First-principles data

1. SiF4 in I-43m: r2SCAN+rVV10 average volume per atom 14.4 Å^3/atom [observed: volume 15.83 Å³/atom (diffraction)]
2. Na8Cd3S7 in Imm2: r²SCAN net spin moment 0.00 μB per atom
3. Cs2LuAgC6 in Imm2: r²SCAN average volume per atom 31.2 Å^3/atom
4. LuTaOs2 in Fm-3m, without spin polarization: r²SCAN ρ 18.11 g/cm^3, cohesive energy E_c 7.56 eV/atom, electronic density of states at the Fermi level N(E_F) 0.11 per eV per atom
5. CsOH·2H2O in P4mm: r2SCAN+rVV10 average volume per atom 10.8 Å^3/atom [observed: CsH5O3 (Pca21): volume 11.31 Å³/atom (diffraction)]
6. rhombohedral CrCl3, double counting: following, kelvin: 600: PBEsol+DMFT at 600 K magnetic-ion contribution to the states at the poorer edge of that gap 68 %
7. CaCoMnO5 in P-1: PBE+U ρ 4.12 g/cm^3
8. AgSe3I in Pmna: HSE06 theoretical minimum direct band gap 2.23 eV
9. L21 Co2MnGe, transition: Curie: PBE linear response, Monte Carlo Curie temperature from linear response 997 K [observed: Curie temperature 905 K]
10. Ba2AuP in P63/mmc: r²SCAN ρ 5.62 g/cm^3, cohesive energy E_c 3.76 eV/atom
11. LiHCl2 in P-421m: optB86b-vdW net spin moment 0.00 μB per atom
12. Y13Co4Ni2 in Immm: r²SCAN ρ 5.18 g/cm^3, E_hull (compound itself excluded from the hull) 75 meV/atom, cohesive energy E_c 4.36 eV/atom, electronic density of states at the Fermi level N(E_F) 0.94 per eV per atom